BeZn3S2Se2 (space group Cmm2), +1% biaxial strain in the (001) plane, other dimensions held
functional: HSE
calculated energy gap: 3.20 eV

Hf1 In1 Li1 Pt1 (space group F-43m, No. 216)
functional: PET-OMAD-S (machine-learned potential)
volume per atom: 16.7 A^3/atom

anticotunnite Mg2Ge
functional: HSEsol
calculated energy gap: 0.00 eV
expt.: Mg2Ge (Fm-3m): band gap 0.54 eV (polycrystal)

chalcopyrite CuGaS2 (space group I-42d, No. 122), under biaxial strain of +0.75% in the (001) plane
functional: HSE
perpendicular strain ε⊥ along the (001) normal: -0.867 %

Cd2 Pb1 S2 Te1 (space group Imm2, No. 44)
functional: HSE
volume per atom: 30.7 A^3/atom

Br1 I3 Pb1 Rb2 (space group Immm, No. 71)
functional: r²SCAN
hole effective mass mh* harmonically averaged over directions: 0.302 m_0
maximum zone-centre phonon frequency ω_max of the modelled cell: 103.8 cm^-1

P2 Pt1 Sr1 (space group P2/m, No. 10)
functional: HSE
lowest zone-center optical phonon frequency (negative if imaginary): 87.22 cm^-1

MoPt2 (space group Immm), +1.6% biaxial strain in the (100) plane
functional: HISS
lowest zone-center optical phonon frequency (negative if imaginary): 108.7 cm^-1